Simulation summary

[PET-OMat-S (machine-learned potential)] In3GaN2As2 [Fmm2]: volume = 20.8 Å³/atom
[MACE-MPA-0 (machine-learned potential)] Si2GeO6 [C2]: volume = 13.6 Å³/atom
[DFT-LDA] GeSi5 [P3m1]: volume = 19.9 Å³/atom
[PET-OMat-S (machine-learned potential)] aluminum antimonide AlSb: volume = 30.2 Å³/atom; vs observed: volume 28.86 Å³/atom (diffraction)
[MACE-MPA-0 (machine-learned potential)] yttrium indium aluminum oxide Y2InAlO6 [R3]: volume = 12.7 Å³/atom
[MACE-MPA-0 (machine-learned potential)] TiSnS4 [Imma]: volume = 22.2 Å³/atom
[GGA-PBEsol] ruthenium molybdenum silicide RuMo3Si8 [Cmmm]: volume = 14.9 Å³/atom
[PET-MAD-S 1.6+D3(BJ) (machine-learned potential)] Ga2AlAsSb2 [Imm2]: volume = 26.5 Å³/atom
[MACE-MPA-0+D3(BJ) (machine-learned potential)] Si3Ge3N8 [Pm]: volume = 11.4 Å³/atom
[AM05] Al5AsSb4 [Cm]: volume = 28.2 Å³/atom
[r²SCAN] ZrTi4N5 [Immm]: volume = 10.1 Å³/atom
[PET-OMat-S (machine-learned potential)] Sn4TeS3 [Pm-3m]: volume = 27.2 Å³/atom
[optB86b-vdW] cubic BaSnO3 [Pm-3m]: volume = 14.3 Å³/atom; vs observed: volume 13.87 Å³/atom (diffraction)
[WC] tantalum nitride Ta3N5 [Cmcm]: volume = 12.7 Å³/atom; vs observed: volume 12.73 Å³/atom (diffraction)
[SevenNet-l3i5+D3(BJ) (machine-learned potential)] Ge3SiO8 [C2/m]: volume = 9.1 Å³/atom
[RPBE+D3] rock-salt CaO [Fm-3m]: volume = 14.2 Å³/atom; vs observed: volume 13.92 Å³/atom (300 K, diffraction)
[SevenNet-l3i5 (machine-learned potential)] W3Si2Ge4 [Fmm2]: volume = 14.8 Å³/atom
[r²SCAN] SiC [P-6m2]: volume = 10.9 Å³/atom; vs observed: SiC (R3m): volume 10.33 Å³/atom (diffraction)
[DFT-LDA] CoB [Pnma]: volume = 7.3 Å³/atom; vs observed: volume 7.86 Å³/atom (diffraction)
[PET-OMat-S (machine-learned potential)] TiGeSi [P2/c]: volume = 15.2 Å³/atom
[MACE-MPA-0 (machine-learned potential)] Hf3SiO8 [Immm]: volume = 11.5 Å³/atom
[PET-OMAD-S (machine-learned potential)] MgCd4SSe4 [Imm2]: volume = 27.0 Å³/atom
[GGA-PBEsol] α-TiO: volume = 10.5 Å³/atom; vs observed: volume 10.80 Å³/atom (diffraction)
[GGA-PBE] NiPt [C2/m]: volume = 13.4 Å³/atom